Calculated properties

tetragonal PbSrTi2O6 (P4mm, No. 99) | DFT-PBE | wavenumber of the lowest-lying optical phonon at the Brillouin zone centre (negative if imaginary) -47.77 cm^-1 | average electronic part of the relative permittivity 6.536 | zero-frequency electronic refractive index (directional average) 2.557 | birefringence (n_e − n_o) -0.182 [experimental value: Pb0.5Sr0.5TiO3 (alloy): refractive index 2.27 (film, at 532 nm)]
CsCl-type RuAl, +1.5% biaxial strain in the (001) plane | DFT-PBEsol | density of states N(E) averaged over approximately E_F ± 0.2 eV 0.784 states/eV per atom | mean Fermi speed 5.593 10⁵ m/s | strain energy E_s 6.227 meV per atom | mean in-plane normal stress in the tension-positive convention 5.051 GPa
zinc blende InP (F-43m, No. 216), +2% uniaxial strain along [111] | GFN1-xTB (tight binding) (remark: without LO-TO splitting) | top zone-centre optical mode 329 cm^-1 [experimental value: unstrained InP (zinc blende (B3), F-43m): highest zone-centre phonon 306.9 cm⁻¹ (confocal micro-Raman)]
BaPd2P2 (I4/mmm), started as I4/mmm | DFT-PBEsol | wavenumber of the lowest-lying optical phonon at the Brillouin zone centre (negative if imaginary) 62.23 cm^-1
tetragonal Mn3PtN (P-4m2, No. 115), -2.4% biaxial strain in the (001) plane | DFT-PBEsol | density of states N(E) averaged over approximately E_F ± 0.4 eV 0.861 states/eV per atom | maximum local spin moment 2.569 Bohr magnetons | strain energy E_s 15.79 meV per atom | mean in-plane normal stress in the tension-positive convention -9.812 GPa
orthorhombic MgGeP2 (Pna21, No. 33) | vdW-DF-cx | calculated energy gap 1.33 eV [experimental value: MgGeP2 (sphalerite, F-43m): band gap 2.0 eV]
Au3Sn (Pm-3m) | DFT (LDA) (remark: doubtful) | mean Fermi speed 9.141 10⁵ m/s
rhombohedral Ge3Si (R3m, No. 160), +1.2% biaxial strain in the (11-20) plane | DFT-PBE | wavenumber of the lowest-lying optical phonon at the Brillouin zone centre (negative if imaginary) 70.37 cm^-1
monoclinic GeSi2N4 (Cc, No. 9), +1% biaxial strain in the (001) plane | GFN1-xTB (tight binding) | volume 11.0 Å3/atom
WC-type MoN (P-6m2), -2% biaxial strain in the (10-10) plane | DFT-PBEsol | lattice constant c 2.769 Å | D_calc 9.468 g/cc | average nearest-neighbor distance ⟨d_NN⟩ 2.137 Å | shortest N–neighbor distance in the first coordination shell 2.137 Å | maximum first-shell bond length around nitrogen 2.160 Å | lattice strain perpendicular to the (10-10) planes 1.433 % [experimental value: unstrained MoN (Bh, P-6m2): a = 2.87, c = 2.81 Å; unstrained MoN (phase not stated): density 9180 kg/m³]
vacancy-ordered double perovskite K2PtI6 (Fm-3m, No. 225) | TPSS (remark: doubtful) | hole effective mass m_h* harmonically averaged over directions 0.878 m₀
fcc Pd, at 3 GPa | r2SCAN+SOC | volume 14.7 Å3/atom [experimental value: Pd (Fm-3m) at ambient pressure: volume 14.75 Å³/atom (diffraction)]
orthorhombic Ag3AuCu2Sn2 (Amm2, No. 38), at 15 GPa | MACE-MPA-0 (machine-learned potential) | volume 15.8 Å3/atom
WVS3Se (P3m1), +0.8% biaxial strain in the (0001) plane | PBE+D3(BJ) | density of states N(E) averaged over approximately E_F ± 0.2 eV 0.244 states/eV per atom | spin polarization ratio near the Fermi energy -35.98 % | maximum local spin moment 0.670 Bohr magnetons | strain energy E_s 1.757 meV per atom | mean in-plane normal stress in the tension-positive convention 1.949 GPa
orthorhombic NaLaZr2O6 (Pmma, No. 51), Pmma order with 67% unlike pairs | WC (remark: doubtful) | electron effective mass 0.71 m₀
trigonal V2Sn3S8Se2 (P3m1, No. 156), +3% biaxial strain in the (0001) plane | PBE+D3(BJ) | density of states N(E) averaged over approximately E_F ± 0.4 eV 0.457 states/eV per atom | spin polarization ratio near the Fermi energy 75.85 % | maximum local spin moment 1.361 Bohr magnetons | strain energy E_s 13.62 meV per atom | mean in-plane normal stress in the tension-positive convention 3.381 GPa